We ran hybrid DFT (HSE06) on La$_2$Pt$_2$In(1 0 0) surface in #127 (slab thickness = 7.8 Å) and found that its computed E$_g$ is 0.00 eV.
When MgZn3S4 in Cm is calculated with r2SCAN+D3(BJ), the computed E$_g$ is 2.88 eV. As measured, Zn0.75Mg0.25S (alloy, P63mc) has a band gap of 3.95 eV (film, 300 K, optical transmission).
When ZrAuGa(11-20) surface in #187 (slab thickness = 8.7 Å) is calculated with hybrid DFT (HSE06), the computed E$_g$ is 0.00 eV.
When 1T-palladium diselenide(11-20) surface (slab thickness = 9.4 Å) is calculated with hybrid DFT (HSE06), the computed E$_g$ is 0.00 eV. When bulk PdSe2 (layered pentagonal, Pbca) is measured, the band gap is 0.5 eV (optical transmission and reflection).
We ran hybrid DFT (HSE06) on Hf$_5$Zn(1 1 0) surface in #123 (slab thickness = 8.9 Å) and found that its computed E$_g$ is 0.00 eV.
We ran HISS+SOC on a sheet of Pt3Se4Te2 in Cm (1 layer) and found that its computed E$_g$ is 1.37 eV.
We ran HISS on LiGaSi$_2$O$_6$ clinopyroxene(0 0 1) surface in #15 (slab thickness = 5.0 Å) and found that its computed E$_g$ is 4.60 eV.
We ran r2SCAN+D3(BJ)-ATM on hcp aluminum(10-11) surface (slab thickness = 19.6 Å) and found that its computed E$_g$ is 0.00 eV. Measurements on bulk Al (Fm-3m) find a band gap of 0 eV (a metal, no gap).
When WMoCr(1 0 0) surface in #129 (slab thickness = 9.1 Å) is calculated with DFT (LDA), the computed E$_g$ is 0.00 eV.
We ran optB86b-vdW on MnAu$_2$Sn$_6$(0 0 1) surface in #71 (slab thickness = 7.1 Å) and found that its computed E$_g$ is 0.00 eV.
We ran HSE03 on PrSn2 in Cmmm and found that its computed E$_g$ is 0.00 eV.
When LaTiSb$_2$ in #129 is calculated with hybrid DFT (HSE06), the computed E$_g$ is 0.00 eV.